HSE06 run on monoclinic nickel diphosphide (remark: doubtful) finished: computed minimum vertical band gap = 1.567 eV; vs observed: optical gap = 0.73 eV (300 K, direct)
PBE run on Mg2 Se3 Te3 Zn4 (P3m1) finished: atomic volume = 28 Å3/atom
PET-MAD-S 1.6 (machine-learned potential) run on D019 Ti3Sn (P6_3/mmc) finished: atomic volume = 18 Å3/atom
PBEsol run on Pb2 Se1 Te1 (P3m1) (remark: without LO-TO splitting) finished: top zone-centre optical mode = 121 cm-1
PBE run on Mo3 Te8 W1 (Pm), ε_[010] = -1%, uniaxial finished: N(E) within ~0.4 eV of EF = 0.362 states/eV per atom
HSE06@PBE run on B4 magnesium oxide, ε_[11-20] = +1.6%, uniaxial finished: computed minimum vertical band gap = 4.945 eV; vs observed: unstrained MgO (rock salt, Fm-3m): band gap = 7.7 eV
LDA run on Cd1 Ge1 H2 O4 (Pm) finished: atomic volume = 9 Å3/atom
MACE-MPA-0 (machine-learned potential) run on Cu1 O3 Zn2 (P6_3mc) finished: formation energy per atom = -1.2 eV per atom
PBE run on Hf1 N1 Ta1 (P4/nmm) finished: N(E) within ~0.2 eV of EF = 0.473 states/eV per atom
PBEsol run on Li1 Na1 S2 (P3m1), ε_biax = +1.5% in the (0001) plane, all other strains zero finished: nearest-neighbor distance averaged over all atoms = 2.464 angstrom, smallest first-neighbour distance of lithium = 2.686 angstrom, longest Li bond length in the first coordination shell = 2.786 angstrom
PBE run on Ga1 P2 Y1 (P3m1) finished: formation energy per atom = -0.6 eV per atom
PBEsol run on HfTe5 (hafnium pentatelluride), freestanding sheet finished: WF = 4.5 eV
TPSS run on MnFe3 (C2/m), +1.5% uniaxial strain along [100], other dimensions held finished: N(E) within ~0.2 eV of EF = 1.656 states/eV per atom, mean Fermi speed = 2.887 10⁵ m/s
GFN1-xTB (tight binding) run on Al1 As6 B5 (Amm2), pressurized to 0.5 GPa finished: atomic volume = 17 Å3/atom
PBEsol run on Al1 C1 Ta1 Zr1 (P-3m1) finished: formation energy per atom = -0.6 eV per atom
PBE run on C3 Ge2 Pb1 (P3m1) finished: orientationally averaged effective hole mass (harmonic average) = 0.276 mₑ, G_Hill = 100.2 GPa, Young's modulus (Voigt–Reuss–Hill average) = 237.8 GPa, elastic stiffness constant C11 = 270.6 GPa, elastic stiffness constant C12 = 58.84 GPa
PBE run on L12 AuCu3, pressurized to 8 GPa finished: N(E) within ~0.2 eV of EF = 0.242 states/eV per atom
SCAN run on Cd2 S3 Se1 Zn2 (P3m1) finished: orientationally averaged effective hole mass (harmonic average) = 0.387 mₑ
PBEsol run on Al4 Co1 Ni1 Pt2 (Amm2), (001) biaxial strain, ε = +1.5% finished: N(E) within ~0.2 eV of EF = 0.503 states/eV per atom, energy relative to the unstrained structure = 4.963 meV per atom, direction-averaged in-plane stress σip (positive for tension) = 3.945 GPa
PBEsol run on Co8 Mo1 Nb2 Ta1 (R3m) finished: computed band gap Eg = 0.0 eV
LDA run on sinoite (disilicon dinitride oxide) finished: longest N bond length in the first coordination shell = 1.723 angstrom
PBE run on SrAg4PbO4 (C2), +1.5% biaxial strain in the (010) plane finished: atomic volume = 19 Å3/atom
PET-MAD-S 1.6 (machine-learned potential) run on Zn6S3Se2Te (P3m1) finished: B0 = 64 GPa
HSE06@PBE run on As3 Ga7 P4 (R3), (0001) biaxial strain, ε = +1% finished: computed minimum vertical band gap = 1.898 eV
r2SCAN run on CaAl2HfO6 (P4/mmm) finished: atomic volume = 10 Å3/atom
PBEsol run on B2 YZn (Pm-3m) finished: N(E) within ~0.2 eV of EF = 1.141 states/eV per atom, mean Fermi speed = 2.911 10⁵ m/s, G_Hill = 34.44 GPa, Young's modulus (Voigt–Reuss–Hill average) = 87.96 GPa, elastic stiffness constant C11 = 94.89 GPa, elastic stiffness constant C12 = 51.21 GPa; vs observed: C11 = 99.7 GPa (single crystal, single-crystal measurement), C12 = 46.5 GPa (single crystal, single-crystal measurement)
PBE run on Hf1 Pd1 Se4 (P2/m), ε_biax = +3% in the (100) plane, all other strains zero (remark: doubtful) finished: N(E) within ~0.2 eV of EF = 0.204 states/eV per atom
PBEsol run on Ge1 O8 Si3 (Pmmm), pressurized to 15 GPa finished: longest Ge bond length in the first coordination shell = 1.847 angstrom, ΔV/V = -4.750 %
SevenNet-l3i5 (machine-learned potential) run on I2 K1 Tl1 (P-3m1) finished: G_Hill = 3.87 GPa, Young's modulus (Voigt–Reuss–Hill average) = 10.58 GPa, elastic stiffness constant C11 = 15.43 GPa, elastic stiffness constant C12 = 11.04 GPa, elastic stiffness constant C13 = 11.89 GPa, elastic stiffness constant C33 = 20.00 GPa
SevenNet-0 (machine-learned potential) run on Ge1 O4 Si1 (I-4) finished: G_Hill = 23.77 GPa, Young's modulus (Voigt–Reuss–Hill average) = 53.87 GPa, elastic stiffness constant C11 = 65.68 GPa, elastic stiffness constant C12 = -19.44 GPa, elastic stiffness constant C13 = 19.19 GPa, elastic stiffness constant C33 = 65.58 GPa
r2SCAN run on S4 Sn1 Zr1, freestanding sheet finished: computed band gap Eg = 0.7 eV
PBE run on MgZnSe2 (P4/mmm), +4.5% shear strain between [110] and [001] finished: energy relative to the unstrained structure = 4.909 meV per atom, shear stress τ = 1.726 GPa